RPBE gives Al6O (aluminum oxide) (space group R-3m, no. 166) a calculated energy gap of 0.00 eV.
HSE06@PBE predicts that Ge3SiO8 (space group C2/m) (+1.5% uniaxial strain along [100]) has a calculated energy gap of 4.12 eV.
WC predicts that Sc4Se3Te3 (space group C2, no. 5) has a calculated energy gap of 0.67 eV.
PBE predicts that LaYCo4P4 (space group C2/m) (-2% biaxial strain in the (001) plane) has a calculated energy gap of 0.00 eV.
AM05 gives RbYCdN2 (space group P-4m2) a calculated energy gap of 0.20 eV.
PBE0@PBE gives MgGeO3 ilmenite a calculated energy gap of 6.49 eV. Experimentally, MgGeO3 (Pbca) has an optical gap of 5.68 eV (polycrystal, 295 K, diffuse reflectance).
HSE06@PBE predicts that MgZn2O3 (magnesium zinc oxide) (space group Imm2, no. 44) (at a pressure of 10 GPa) has a calculated energy gap of 3.48 eV. In the lab, MgZn2O3 (alloy, P63mc) shows a band gap of 3.99 eV (film, optical transmission).
GW (G₀W₀@PBE) predicts that CsNbF6 (cesium niobium fluoride) (space group R-3, no. 148) has a calculated energy gap of 9.61 eV.
HSE06@PBE gives HfGe2SiO8 (space group P3, no. 143) a calculated energy gap of 5.40 eV.
HSE06@PBE predicts that Zn2STe (space group P3m1) has a calculated energy gap of 1.10 eV. Experiment gives ZnS0.5Te0.5 (alloy) a band gap of 2.36 eV.
GW (G₀W₀@PBEsol) predicts that Nb2O5 (niobium oxide) (space group I4/mmm, no. 139) has a calculated energy gap of 2.30 eV. When Nb2O5 (U3O8 type) is measured, the band gap is 3.3 eV.
LDA predicts that In2GaTlSb4 (indium gallium thallium antimonide) (space group Pm, no. 6) has a calculated energy gap of 0.00 eV.
PBE gives HfTi3Si4 (hafnium titanium silicide) (space group P21/m, no. 11) (+1.5% equibiaxial strain in (001)) a calculated energy gap of 0.00 eV.
PBE predicts that Ba2LaTaO6 (barium lanthanum tantalum oxide) (space group R-3, no. 148) (+2% equibiaxial strain in (0001)) has a calculated energy gap of 3.50 eV.
PBE gives B2 ZnTi (space group Pm-3m, no. 221) ((001) plane strained biaxially by +1.6%, remaining dimensions unchanged) a calculated energy gap of 0.00 eV.
GW (G₀W₀@PBEsol) gives ScAlN2 (space group P3m1) (-3.6% uniaxial strain along [11-20], other dimensions held) a calculated energy gap of 4.43 eV.